DFT-PBEsol predicts that Cd2As3I in C2/c has a lattice parameter a of 8.408 Å, a unit cell dimension b of 9.568 Å, a lattice constant c of 7.957 Å, a ρ_calc of 6.091 g/cm3, an avg. NN distance r_NN of 2.588 Å and a lattice angle β of the conventional cell of 100.9 deg. In the lab, it shows a = 8.436, b = 9.594, c = 7.952 Å (diffraction structure refinement, on the paper's own axes).
PET-OMat-S (machine-learned potential) gives a (11-20)-oriented surface of trigonal Sn2Si3C4Ge in P3m1 (t_film = 3.4 Å) an E_surf of 0.90 J/m².
optB88-vdW gives a (1 0 0)-oriented surface of orthorhombic Ti2CN in Pmmn (t_film = 6.0 Å) a WF of 3.94 eV.
PET-MAD-S 1.6 (machine-learned potential) gives orthorhombic Sr2Ca2SiGe in Pmn21 (remark: without LO-TO splitting) a top zone-centre optical mode of 238 cm⁻¹.
SevenNet-0 (machine-learned potential) gives trigonal intermetallic CoCuGa3 in P3m1 a cell volume per atom of 14.5 Å^3/atom.
r2SCAN+rVV10 gives Sb incorporated on the W sublattice (next to 4 S, 2 Te and 2 W) in monoclinic W4S3Se2Te3 in Pm (12.5% Sb doping) a lattice parameter a of 6.109 Å, a unit cell dimension b of 3.417 Å, a lattice constant c of 13.64 Å, a mean distance between the dopant and its 8 nearest neighbours of 2.857 Å and a relative change in volume per atom of 2.765 %.
HSE06@PBE gives a (1 1 0)-oriented surface of tetragonal sodium carbide in I41/acd (t_film = 4.8 Å) a calculated band gap of 4.78 eV.
DFT-PBEsol predicts that a (1 1 1)-oriented surface of cubic platinum disulfide in Pa-3 (t_film = 10.1 Å) has an ionisation energy of 5.93 eV.
PBEsol+D3(BJ) predicts that a neutral O vacancy (site 1 of 5) in rhombohedral magnesium zinc oxide MgZn4O5 in R3m (cell size N_atoms = 30) has a calculated largest E_g near the Fermi energy of 1.392 eV and a calculated energy gap between occupied and unoccupied states of 1.392 eV. Experimentally, Mg0.2Zn0.8O (wurtzite, P63mc) has a band gap of 3.58 eV (film, 300 K, UV-Vis transmittance and reflectance).
DFT-PBEsol predicts that a neutral Nb vacancy (site 2 of 2) in hexagonal niobium vanadium sulfide Nb4VS8 in P63/mmc (cell size N_atoms = 26) (remark: doubtful) has an average DOS within approximately ±0.4 eV of the Fermi level of 0.478 states/eV per atom and a spin polarization ratio near the Fermi energy of 32.05 %.
DFT-r2SCAN gives a (0 0 1)-oriented surface of monoclinic tin germanide Sn4Ge3 in C2/m (t_film = 12.3 Å) an average DOS within approximately ±0.2 eV of the Fermi level of 0.402 states/eV per atom.
MACE-MPA-0 (machine-learned potential) predicts that hexagonal zirconium molybdenum nitride Zr3MoN4 in P-6m2 has a cell volume per atom of 11.8 Å^3/atom.